Q: What does r²SCAN+rVV10 give for orthorhombic calcium hafnium sulfide (Cmcm)?
A: The volume per atom is 21.1 Å^3/atom.

Task: estimate the r²SCAN result for hexagonal Ta<sub>2</sub>GeC (P6<sub>3</sub>/mmc).
Answer: volume per atom 14.1 Å^3/atom

Q: What does r²SCAN give for cubic ErMgZn<sub>2</sub> (Fm-3m)?
A: The enthalpy of formation is -0.37 eV per atom.

Q: What does r²SCAN give for Zr2WC2P (R3m)?
A: The enthalpy of formation is -0.81 eV per atom.

Q: What does PBEsol, harmonic give for tetragonal bismuth copper oxyselenide (P4/nmm)?
A: The maximum phonon frequency (PBEsol) is 478 1/cm, the PBEsol minimum phonon frequency ω<sub>min</sub> (negative if imaginary, otherwise set to 0) is 0 1/cm and the PBEsol frequency of the lowest zone-center optical mode (imaginary given as negative) is 52 1/cm.

Q: What does HSE06 give for trigonal GaTeI (P3m1)?
A: The calculated E<sub>gap</sub> is 1.70 eV.

Q: What does r²SCAN+rVV10 give for rhombohedral CuSbBr (R-3m)?
A: The magnetization M is 0.00 Bohr magnetons per atom.

Q: What does r²SCAN+rVV10 give for CaV2O6 (C2/m)?
A: The highest value of the Brillouin figure n⁷p²/(ρv) is 1687.7 10⁻⁹ m² s/kg.

Task: estimate the r²SCAN+rVV10 result for BaHgI2 (Fm-3m).
Answer: min. optical phonon freq. 44 1/cm and phonon ω<sub>max</sub> 112 1/cm

Measurements on RbCl (Fm-3m) find a band gap of 8.2 eV (NaCl type) and a density of 2.8256 g/cm³ (210 K).
Task: estimate the HSE06 result for rock-salt RbCl (Fm-3m).
Answer: calculated lowest direct bandgap 6.18 eV and theoretical density 2.72 g/cm3

Q: What does r²SCAN give for orthorhombic RbAc<sub>2</sub>CuTeSe<sub>3</sub> (Cmcm)?
A: The theoretical density is 6.03 g/cm3, the E<sub>compound</sub> − E<sub>competing</sub> phases is 33 meV atom⁻¹ and the cohesive energy of the solid is 4.44 eV per atom.

Q: What does r²SCAN+rVV10 give for rhombohedral Sr<sub>3</sub>Mg<sub>2</sub>Au<sub>2</sub>Te<sub>2</sub> (R-3m)?
A: The theoretical density is 5.76 g/cm3, the E<sub>compound</sub> − E<sub>competing</sub> phases is 106 meV atom⁻¹, the cohesive energy of the solid is 3.61 eV per atom and the total density of states (TDOS) at E<sub>F</sub> is 0.12 per eV per atom.

Experimentally, LuOs3B2 (P6/mmm) has a volume of 13.16 Å³/atom (diffraction).
Q: What does GGA-PBE give for hexagonal LuOs<sub>3</sub>B<sub>2</sub> (P6/mmm)?
A: The volume per atom is 13.3 Å^3/atom.

Task: estimate the r²SCAN result for orthorhombic YMgNiAl<sub>3</sub> (Cmcm).
Answer: ρ(300 K) 13.3 micro-ohm cm

Task: estimate the r²SCAN+rVV10 result for Ba2SiP4 (I-42d).
Answer: enthalpy of formation -0.97 eV per atom

Task: estimate the r²SCAN, of the electrons alone, at long wavelengths result for CIPS (CIPS).
Answer: Δn 0.542 and refractive index n 2.537

Task: estimate the r²SCAN+rVV10 result for tetragonal Cs<sub>2</sub>CrSnBr<sub>6</sub> (P4/mmm).
Answer: theoretical density 4.47 g/cm3, E<sub>compound</sub> − E<sub>competing</sub> phases 48 meV atom⁻¹ and cohesive energy of the solid 3.15 eV per atom

Task: estimate the r²SCAN+rVV10 result for tetragonal zinc selenocyanate (I-4).
Answer: calculated E<sub>gap</sub> 3.92 eV

As measured, TaS2 (P63/mmc) has a density of 6.86 g/cm³ (hexagonal). As measured, TaS2 (phase not stated) has a cohesive energy of 5.87 eV per atom.
Q: What does r²SCAN give for TaS2 (P63/mmc)?
A: The theoretical density is 6.61 g/cm3, the cohesive energy of the solid is 5.82 eV per atom and the total density of states (TDOS) at E<sub>F</sub> is 0.548 per eV per atom.

Q: What does r²SCAN+rVV10, from the optical spectrum give for YCBr (C2/m)?
A: The Drude plasma energy ħω_p is 3.77 eV.

Task: estimate the r²SCAN+rVV10 result for hexagonal Li<sub>2</sub>ZnGa (P6<sub>3</sub>/mmc).
Answer: magnetization M 0.00 Bohr magnetons per atom

Q: What does r²SCAN+rVV10 give for monoclinic cesium hexabromobismuthate(III) (C2/c)?
A: The volume per atom is 40.0 Å^3/atom.

Q: What does r²SCAN give for Li2BeGeO4 (Pmn21)?
A: The magnetization M is 0.00 Bohr magnetons per atom.

In experiments on TiO(SO4) (Pnma), the volume is 12.95 Å³/atom (298 K, diffraction).
Task: estimate the r²SCAN+rVV10 result for orthorhombic titanyl sulfate (P2<sub>1</sub>2<sub>1</sub>2<sub>1</sub>).
Answer: volume per atom 12.9 Å^3/atom

Task: estimate the r²SCAN result for Cu2CoRhO4 (R-3m).
Answer: theoretical density 6.84 g/cm3, E<sub>compound</sub> − E<sub>competing</sub> phases 33 meV atom⁻¹ and cohesive energy of the solid 4.59 eV per atom

Task: estimate the r²SCAN result for tetragonal BePdF<sub>4</sub> (I-4) (temperature: 300).
Answer: highest principal lattice thermal conductivity (LTC) at 300 K from an r2SCAN phonon BTE calculation 10.78 W/(m K), lattice thermal conductivity along the least conductive direction at 300 K (r2SCAN) 2.83 W/(m K), r2SCAN anisotropy ratio (max/min) of the lattice thermal conductivity κ<sub>L</sub> at 300 K 3.8, direction-averaged phonon thermal conductivity of the isotopically pure crystal at 300 K from the Boltzmann transport equation with r2SCAN 8.20 W/(m K), mean relative phonon linewidth at 300 K (r2SCAN) 1.8 % and Wigner coherence term as a fraction of the total lattice thermal conductivity at 300 K (r2SCAN, Boltzmann transport) 2 %

Task: estimate the r²SCAN result for tetragonal antimony oxychloride (P4/nmm).
Answer: magnetization M 0.00 Bohr magnetons per atom

Experiment gives Fe3ZnN (Pm-3m) a saturation moment per atom of 0.9576 μB (5 K, magnetometry).
Q: What does r²SCAN give for rhombohedral Fe<sub>3</sub>ZnN (R-3m) (remark: the magnetic order is undecided)?
A: The largest atomic magnetic moment is 2.38 μB, the volume magnetization μ<sub>0M</sub> is 0.00 T, the magnitude of the spin polarization at the Fermi level is 0.0 % and the magnetic energy difference ΔE = E<sub>other</sub> − E<sub>FM</sub> (lowest-energy other order) is -3 meV per magnetic atom.

Task: estimate the r²SCAN result for hexagonal SrPd<sub>3</sub>Ga<sub>2</sub> (P6/mmm).
Answer: smallest unscreened plasma frequency for any polarisation direction 2.39 eV, free-carrier plasma frequency along the direction where it is highest 7.74 eV, Fermi velocity (RMS average) 9.47 10⁵ m/s, ρλ 22.0 10⁻¹⁶ Ω m², resistivity times electron mean free path along the axis where the product is smallest 9.5 10⁻¹⁶ Ω m² and worst-axis ρλ product 64.7 10⁻¹⁶ Ω m²

Task: estimate the PBEsol, Reuss's bound at 300 K result for Zr6CoSn2 (P-62m).
Answer: PBEsol Reuss bulk modulus K<sub>R</sub> at 300 K 115 GPa

Task: estimate the r²SCAN+U result for Li3CrO3F (Pm-3m).
Answer: volume per atom 7.5 Å^3/atom

Task: estimate the r²SCAN result for tetragonal Cs<sub>3</sub>NbF<sub>8</sub> (I-42m).
Answer: enthalpy of formation -3.29 eV per atom